Within DFT-PBEsol, L1₁-ordered PtCu is found to have a density of 15.95 g/cm³, a mean distance to the nearest neighbour of 2.638 Å, a lattice constant a of 2.704 Å, a lattice constant c of 12.76 Å and a mean distance from the Cu site to its 12 nearest neighbours of 2.671 Å. Experimentally, it has a = 2.7, c = 12.9 Å (L1_1 (rhombohedral, ordered)). Experimentally, PtCu (rhombohedral mineral, R-3m) has a density of 15.63 g/cm³ (calculated from X-ray cell).
ScTaMo$_4$ in F-43m, cubic was studied in DFT-PBE, where its density equals 9.608 g/cm³, its mean distance to the nearest neighbour equals 2.803 Å, its lattice constant a equals 7.498 Å and its mean distance from the Mo site to its 6 nearest neighbours equals 2.651 Å.
hexagonal TaB$_2$ was studied in DFT-PBE, where its density equals 12.14 g/cm³, its mean distance to the nearest neighbour equals 2.008 Å, its lattice constant a equals 3.100 Å, its lattice constant c equals 3.329 Å and its mean distance from the Ta site to its 12 nearest neighbours equals 2.444 Å. As measured, it has a density of 12.54 g/cm³ (hexagonal, theoretical density from lattice) and a = 3.098 Å (hexagonal).
Al2PAs in F-43m was studied in DFT-PBEsol, where its density equals 3.057 g/cm³, its mean distance to the nearest neighbour equals 2.399 Å and its lattice constant a equals 11.16 Å.
wurtzite GaP in P6$_3$mc, hexagonal was studied in DFT-r2SCAN, where its density equals 4.133 g/cm³, its mean distance to the nearest neighbour equals 2.357 Å, its lattice constant a equals 3.841 Å, its lattice constant c equals 6.335 Å and its mean distance from the Ga site to its 4 nearest neighbours equals 2.360 Å. In experiments on GaP (P63mc), a = 3.839, c = 6.34 Å (nanostructure, powder X-ray diffraction). In experiments on GaP (cubic, F-43m), the density is 4.138 g/cm³ (300 K).
Within DFT-r2SCAN, TaNb$_5$N$_6$ in Cm, monoclinic is found to have a density of 9.295 g/cm³, a mean distance to the nearest neighbour of 2.215 Å, a lattice constant a of 10.70 Å, a lattice constant b of 2.904 Å, a lattice constant c of 8.715 Å and a β of the conventional cell of 105.8 °.
Within DFT-PBEsol, MgRuP$_2$ in R3m, rhombohedral is found to have a density of 3.850 g/cm³, a mean distance to the nearest neighbour of 2.300 Å, a lattice constant a of 3.774 Å, a lattice constant c of 19.65 Å and a mean distance from the Mg site to its 4 nearest neighbours of 2.535 Å.
Within DFT-PBEsol, Pb$_2$ZrTiO$_6$ in P4/mmm, tetragonal is found to have a density of 8.219 g/cm³, a mean distance to the nearest neighbour of 2.149 Å, a lattice constant a of 5.684 Å, a lattice constant c of 4.061 Å and a mean distance from the Zr site to its 6 nearest neighbours of 2.061 Å.
C15 ZrMo$_2$ in Fd-3m, cubic (uniaxial strain ∥ [110]: +0.8%) was studied in DFT-r2SCAN, where its density equals 8.557 g/cm³, its mean distance to the nearest neighbour equals 2.835 Å, its shortest distance from Zr to its first shell of neighbours equals 3.139 Å, its longest distance from Zr to its first shell of neighbours equals 3.302 Å and its mean transverse strain equals -0.278 %. Experimentally, unstrained ZrMo2 (C15 Laves, Fd-3m) has a density of 8605 kg/m³ (polycrystal, theoretical density from lattice constant, XRD).
Mg$_2$LiGe in F-43m, cubic was studied in DFT-r2SCAN, where its density equals 2.875 g/cm³, its mean distance to the nearest neighbour equals 2.886 Å, its lattice constant a equals 6.665 Å and its mean distance from the Li site to its 8 nearest neighbours equals 2.886 Å.
Within DFT-PBEsol, La$_2$CoP$_2$Se in P-6m2, hexagonal is found to have a density of 4.467 g/cm³, a mean distance to the nearest neighbour of 2.536 Å, a lattice constant a of 4.395 Å, a lattice constant c of 10.62 Å and a mean distance from the Co site to its 2 nearest neighbours of 2.127 Å.
Within DFT-PBEsol, B2 CoAl in Pm-3m is found to have a density of 6.343 g/cm³, a mean distance to the nearest neighbour of 2.445 Å, a lattice constant a of 2.823 Å and a mean distance from the Co site to its 8 nearest neighbours of 2.445 Å. In experiments on it, the density is 6.04 g/cm³ (given as specific gravity) and a = 2.86 Å (CsCl type).
Within DFT-PBE, ordered Ge$_{1.5}$Sn$_{1.5}$N$_4$ in P-6, hexagonal is found to have a density of 5.538 g/cm³, a mean distance to the nearest neighbour of 1.914 Å, a lattice constant a of 8.512 Å, a lattice constant c of 3.279 Å and a mean distance from the Sn site to its 4 nearest neighbours of 2.044 Å.
ordered Ta$_{0.5}$Nb$_{0.5}$P in P-6, hexagonal was studied in DFT-PBEsol, where its density equals 7.946 g/cm³, its mean distance to the nearest neighbour equals 2.418 Å, its lattice constant a equals 6.143 Å, its lattice constant c equals 6.442 Å and its mean distance from the P site to its 5 nearest neighbours equals 2.471 Å.
L11 PtPd in R-3m was studied in DFT-PBE, where its density equals 16.23 g/cm³, its mean distance to the nearest neighbour equals 2.787 Å, its lattice constant a equals 2.787 Å, its lattice constant c equals 13.76 Å and its mean distance from the Pt site to its 12 nearest neighbours equals 2.794 Å.
SrSnTi$_2$O$_6$ in Fm-3m, cubic was studied in DFT-PBE, where its density equals 5.383 g/cm³, its mean distance to the nearest neighbour equals 2.136 Å, its lattice constant a equals 7.890 Å and its mean distance from the Sn site to its 12 nearest neighbours equals 2.789 Å.
Within DFT-PBEsol, Na$_2$AgScF$_6$ in Fm-3m, cubic is found to have a density of 3.215 g/cm³, a mean distance to the nearest neighbour of 2.241 Å, a lattice constant a of 8.645 Å and a mean distance from the Ag site to its 6 nearest neighbours of 2.328 Å.
AlBAs$_2$ in P-3m1, trigonal was studied in PBE+D3(BJ), where its density equals 4.474 g/cm³, its mean distance to the nearest neighbour equals 2.171 Å, its lattice constant a equals 3.405 Å and its mean distance from the As site to its 3 nearest neighbours equals 2.257 Å.
Within DFT (LDA), CdPbS$_2$ in P-4m2, tetragonal is found to have a density of 5.596 g/cm³, a mean distance to the nearest neighbour of 2.584 Å, a lattice constant a of 4.254 Å, a lattice constant c of 6.292 Å and a mean distance from the Pb site to its 4 nearest neighbours of 2.788 Å.
rock-salt CaTe in Fm-3m was studied in DFT-PBE, where its density equals 4.253 g/cm³, its mean distance to the nearest neighbour equals 3.199 Å, its lattice constant a equals 6.398 Å and its mean distance from the Ca site to its 6 nearest neighbours equals 3.199 Å. As measured, it has a density of 4.33 g/cm³ (B1) and a = 6.345 Å (rocksalt).
Within DFT-PBE, RhCu in Pmmn is found to have a density of 10.43 g/cm³ and a mean distance to the nearest neighbour of 2.635 Å.
rock-salt ZrN in Fm-3m, cubic was studied in DFT-PBEsol, where its density equals 7.399 g/cm³ and its lattice constant a equals 4.554 Å. In experiments on it, the density is 7.09 g/cm³ (fcc) and a = 4.57 Å.
BaMgSe$_2$O$_7$ in Ama2, orthorhombic was studied in DFT-r2SCAN, where its density equals 4.973 g/cm³, its mean distance to the nearest neighbour equals 1.850 Å, its lattice constant a equals 5.341 Å, its lattice constant b equals 14.91 Å, its lattice constant c equals 7.238 Å and its mean distance from the Se site to its first shell of neighbours equals 1.815 Å.
FeSi in P6$_3$/mmc, hexagonal (starting prototype: NiAs) was studied in DFT-PBEsol, where its density equals 6.366 g/cm³, its mean distance to the nearest neighbour equals 2.334 Å, its lattice constant a equals 2.696 Å, its lattice constant c equals 6.958 Å and its shortest distance from Fe to another atom equals 2.334 Å. In the lab, FeSi (P213) shows a density of 6.1 g/cm³ (300 K).
Within DFT-PBE, In$_2$GaN$_3$ in P3m1, trigonal is found to have a density of 6.446 g/cm³, a mean distance to the nearest neighbour of 2.071 Å, a lattice constant a of 3.455 Å, a lattice constant c of 8.507 Å and a mean distance from the N site to its 4 nearest neighbours of 2.121 Å.
Within DFT-PBEsol, PbCaO$_2$ in P-6m2, hexagonal is found to have a density of 7.530 g/cm³, a mean distance to the nearest neighbour of 2.451 Å, a lattice constant a of 3.415 Å, a lattice constant c of 6.097 Å and a mean distance from the Pb site to its 6 nearest neighbours of 2.583 Å.
Within DFT-PBE, KFe$_2$Hg$_9$ in P6/mmm, hexagonal is found to have a density of 10.54 g/cm³, a mean distance to the nearest neighbour of 2.915 Å, a lattice constant a of 9.268 Å, a lattice constant c of 4.142 Å and a mean distance from the Fe site to its 9 nearest neighbours of 2.865 Å.
Within DFT-PBEsol, BeS$_2$ in Cccm, orthorhombic is found to have a density of 1.963 g/cm³, a mean distance to the nearest neighbour of 2.081 Å, a lattice constant a of 5.380 Å, a lattice constant b of 7.487 Å, a lattice constant c of 6.143 Å and a mean distance from the Be site to its 8 nearest neighbours of 2.717 Å.
Within DFT-PBEsol, Nd$_2$MnO$_4$ in Fmmm, orthorhombic is found to have a density of 7.678 g/cm³, a mean distance to the nearest neighbour of 2.099 Å, a lattice constant a of 5.200 Å, a lattice constant b of 5.313 Å, a lattice constant c of 12.76 Å and a mean distance from the Mn site to its 4 nearest neighbours of 1.859 Å.
Within DFT-PBEsol, PtPdSi in F-43m, cubic is found to have a density of 12.04 g/cm³, a mean distance to the nearest neighbour of 2.453 Å, a lattice constant a of 5.665 Å and a mean distance from the Pd site to its 4 nearest neighbours of 2.453 Å.
Ba$_2$ZrTiO$_6$ in Fm-3m, cubic was studied in DFT-PBE, where its density equals 6.048 g/cm³, its mean distance to the nearest neighbour equals 2.197 Å, its lattice constant a equals 8.242 Å and its shortest distance from Ti to another atom equals 2.003 Å.
Pt2Cu3Al3 in P-6m2 was studied in DFT-PBE, where its density equals 9.086 g/cm³, its mean distance to the nearest neighbour equals 2.501 Å, its lattice constant a equals 4.231 Å, its lattice constant c equals 7.800 Å and its mean distance from the Pt site to its 11 nearest neighbours equals 2.650 Å.